First-principles data

compound	symmetry	system	measured	method	remark	calculated band-gap energy [eV]
NiAl6TiO12	R3	-	-	DFT-r2SCAN	-	2.66
K6NiPtH2S4O12Cl4	Cm	start: r²SCAN	-	GW (G₀W₀@r2SCAN)	-	4.05
Li3SrMnN3	R-3	-	band gap 1.11 eV (powder, diffuse reflectance)	DFT-HSE06	-	2.67
rhombohedral perovskite CsGeCl3	-	-	-	DFT-HSE06	-	2.43
Sc4Zr3Ta4C8	C2/m	-	-	DFT-r2SCAN	-	0.00
La3Ga5HfO14	P321	-	-	DFT-r2SCAN	-	4.52
CsPb26Se26Br	Fm-3m	-	-	HSEsol	-	0.84
Dy3SbO6	I213	-	-	DFT-HSE06	4f levels left out	3.47
Bi8As8O23	P1	-	-	r2SCAN+rVV10	-	2.26
LaSb3S6	Pc	-	-	r2SCAN+D4	-	1.20
Ca4Be3(SeO4)F12	P1	-	-	DFT-HSE06	-	7.47
Cu17Mg7O24	Pmm2	-	-	r2SCAN+U	-	1.28